DFT results

## Al₃As₂Sb [P3m1], +1.5% [11̄00] uniaxial strain
DFT (PBEsol) results
calculated minimum direct band gap: 0.233 eV

## lunar caustic (AgNO₃) [R3̄c]
DFT (r2SCAN) results
calculated minimum direct band gap: 2.008 eV

## Sr₂OsH₆ [Fm3̄m]
HSE06@PBE results
calculated minimum direct band gap: 3.764 eV

## sodium tetrahydridogallate (NaGaH₄) [P4₂/nmc]
HSE06@PBE results
calculated minimum direct band gap: 4.876 eV

## K₂Li₈TaNbO₁₀ [P1]
optB88-vdW results
calculated minimum direct band gap: 4.226 eV

## hafnium(IV) oxide (HfO₂) [P4₂/nmc], +1% [001] uniaxial strain
HSE06@PBE results
calculated minimum direct band gap: 6.529 eV
lab value: unstrained HfO2 (phase not stated): smallest direct gap = 5.9 eV

## MgZn₂O₃ [Imm2], shear strain of +3.6% between the [001] and [100] directions
HSE06@PBE results
calculated minimum direct band gap: 3.100 eV
lab value: MgZn2O3 (alloy, P63mc): band gap = 3.99 eV (film, optical transmission)

## RbLiTa2O6 [Fm-3m], at 2.5 GPa
PBE0@PBE results
calculated minimum direct band gap: 4.680 eV

## LaB3O6 [C2/c], +2.4% biaxial strain in the (001) plane, other dimensions held
HSE06@PBE results
calculated minimum direct band gap: 7.699 eV

## TiGeO₄ [Pmmm], -2% [100] uniaxial strain
DFT (PBE) results
calculated minimum direct band gap: 1.421 eV

## YScH₆O₆ [P6̄]
DFT (PBEsol) results
calculated minimum direct band gap: 4.030 eV

## InAlSe₃ [P6₃/mmc], under 6 GPa pressure
HSE06@PBE results
remark: doubtful: the step to a band edge, which was taken from another method's bands, may not hold here
calculated minimum direct band gap: 0.936 eV